Simulation summary

Q: What does HSE06@PBE give for rhombohedral ordered Ga0.5Al0.5Sb (R3m)?
A: The calculated direct band gap is 1.024 eV.

Task: estimate the PBE result for the (100) surface of In3P2Sb (I-4m2) (6.6 Å film).
Answer: γ_surf 0.5 J m⁻²

Task: estimate the r2SCAN result for cubic Hf2Pd (Fm-3m).
Answer: lattice parameter along the a axis 6.425 angstrom

Task: estimate the PBE result for Al_Cd (next to 1 S and 3 Se) in trigonal CdSSeZn (P3m1) (1 in 8).
Answer: lattice parameter along the a axis 4.087 angstrom, c-axis length 13.58 angstrom, average nearest-neighbor distance at the 4-coordinate dopant site 2.403 angstrom and volume change per atom -0.450 %

Task: estimate the PET-MAD-S 1.6 (machine-learned potential) result for CsK3F4 (Pm-3m).
Answer: average volume per atom 21 Å³/atom

Task: estimate the PBEsol result for a (10-11) film of AlB2 (about 12 Å thick, with Zr for the outermost Al).
Answer: work function φ 3.9 eV

Task: estimate the r2SCAN result for tetragonal As2NbO10Ta (P4mm) (remark: doubtful: it includes the strain energy of another functional's geometry).
Answer: mixing energy relative to NbAsO5 and TaAsO5 in the P4/nmm structure 0.488 meV per atom

Q: What does PBEsol give for the (10-10) facet of rhombohedral AuNi (R-3m) (6.5 Å film)?
A: The density of electronic states g(E) within roughly 0.2 eV on either side of the Fermi level is 1.600 states/eV per atom, the degree of spin polarisation around EF is -74.45 % and the largest on-site spin moment is 0.722 μB.

Task: estimate the HSE06 result for rhombohedral Al2As3In3P2 (R3m).
Answer: calculated direct band gap 1.444 eV

Q: What does SevenNet-0 (machine-learned potential) give for the (11-20) facet of ferroelectric lithium metaniobate (R3c) (10.3 Å film)?
A: The γ_surf is 0.9 J m⁻².

Q: What does LDA give for the (0001) facet of α-cobalt metal (18.1 Å film)?
A: The work function φ is 5.0 eV.
In experiments on it, the work function is 5.1 eV (hcp, (0001) face, 300 K, photoemission).

Task: estimate the PBE result for CuInTe2 (C2/m).
Answer: lattice parameter along the a axis 7.151 angstrom, b lattice parameter 4.150 angstrom, c-axis length 7.203 angstrom, mass density 7.133 g/cc, average nearest-neighbor distance ⟨dNN⟩ 2.851 angstrom and cell angle beta (conventional cell) 109.2 °
Experimentally, CuInTe2 (chalcopyrite, I-42d) has a density of 6.1 g/cm³.

Q: What does PBE give for Sr substituting for K in KAu5 (P6/mmm) (1 in 6)?
A: The lattice parameter along the a axis is 5.788 angstrom, the c-axis length is 4.552 angstrom, the average nearest-neighbor distance at the 18-coordinate dopant site is 3.549 angstrom and the volume change per atom is -0.217 %.

Task: estimate the MACE-MPA-0 (machine-learned potential) result for the (11-20) facet of rhombohedral AsGa4P2Sb (R3m) (10.0 Å film).
Answer: γ_surf 0.5 J m⁻²

Q: What does PBE give for a (010) slab of MnNb (about 11 Å thick ({110} on the underlying cubic axes), with Cr for the outermost Mn)?
A: The density of electronic states g(E) within roughly 0.2 eV on either side of the Fermi level is 1.075 states/eV per atom, the degree of spin polarisation around EF is 14.39 % and the largest on-site spin moment is 1.706 μB.

Q: What does PBEsol give for neutral Al_Mo in Cr3Si-type AlMo3 (32-atom cell)?
A: The density of electronic states g(E) within roughly 0.4 eV on either side of the Fermi level is 0.492 states/eV per atom.

Task: estimate the PBE+D3(BJ) result for a neutral S interstitial in Cd5S3Se2 (Cm) (30-atom cell).
Answer: calculated widest gap in the density of states around EF 0.458 eV and calculated energy of the lowest unoccupied state relative to the highest occupied state 0.458 eV

Task: estimate the r2SCAN result for neutral Vac_O (site 1 of 4) in trigonal GeMg4O8Si (P3m1) (28-atom cell).
Answer: largest atomic shift in the host crystal 0.216 angstrom

Q: What does PBEsol give for trigonal ordered Sn0.25Si0.25Ge0.5 (P3m1)?
A: The lattice parameter along the a axis is 4.115 angstrom and the c-axis length is 13.59 angstrom.

Q: What does r2SCAN give for the (11-20) facet of trigonal ordered Ga0.75Al0.25As (P3m1) (8.0 Å film)?
A: The γ_surf is 0.7 J m⁻².

Task: estimate the rVV10 result for NiBr2 (R-3m).
Answer: largest on-site spin moment 1.409 μB
Experimentally, it has an ordered moment of 2 μB (CdCl2 type, for Ni).

Task: estimate the PBE result for monoclinic AlAsGaSb (Pm).
Answer: polycrystalline longitudinal sound velocity 4.607 km s⁻¹, polycrystalline shear wave velocity 2.669 km s⁻¹ and Debye temperature from elastic wave velocities 295.0 K

Q: What does revTPSS give for trigonal Pb2Se3Sn (P-3m1) (remark: doubtful: it includes the strain energy of another functional's geometry)?
A: The ΔHf is -0.5 eV atom⁻¹.

Task: estimate the SevenNet-l3i5 (machine-learned potential) result for monoclinic ordered WSe1.5S0.5 (Cm) (remark: doubtful: it includes the strain energy of another functional's geometry).
Answer: ΔHf -0.6 eV atom⁻¹

Q: What does HSE06 give for the (110) facet of triclinic GST225 (P-1) (10.1 Å film) (remark: doubtful: the step to a band edge, which was taken from another method's bands, may not hold here)?
A: The electron affinity (EA) is 4.4 eV.

Task: estimate the PBEsol result for the (010) facet of orthorhombic CaHfSi2 (Amm2) (8.0 Å film) (remark: doubtful: it includes the strain energy of another functional's geometry).
Answer: γ_surf 1.8 J m⁻²

Task: estimate the HSE06@PBE result for a sheet of In2AlGaSe4 (remark: doubtful).
Answer: ionization energy 6.3 eV

Task: estimate the PBEsol result for the (010) facet of orthorhombic ordered NiGe0.5Si0.5 (Pmc21) (16.9 Å film).
Answer: γ_surf 2.2 J m⁻²

Q: What does r2SCAN+rVV10 give for Sb_Te (next to 3 Ge and 3 Sc) in trigonal Ge2Sc2Te5 (P-3m1) (5% Sb)?
A: The lattice parameter along the a axis is 4.152 angstrom, the c-axis length is 17.13 angstrom, the average nearest-neighbor distance at the 6-coordinate dopant site is 2.938 angstrom and the volume change per atom is -0.672 %.

Task: estimate the HSE06@PBE result for NaLaHfZrO6 (I-4).
Answer: calculated E_gap 5.8 eV

Task: estimate the rev-vdW-DF2 result for a neutral Se-on-Ge antisite in a sheet of GeBiSbSe4 (28-atom cell) (remark: doubtful).
Answer: electron affinity (EA) 4.9 eV

Task: estimate the revPBE result for cubic AlAuLaMg (F-43m).
Answer: minimum optical phonon frequency ω_min at the Γ point (imaginary modes negative) 76.38 cm⁻¹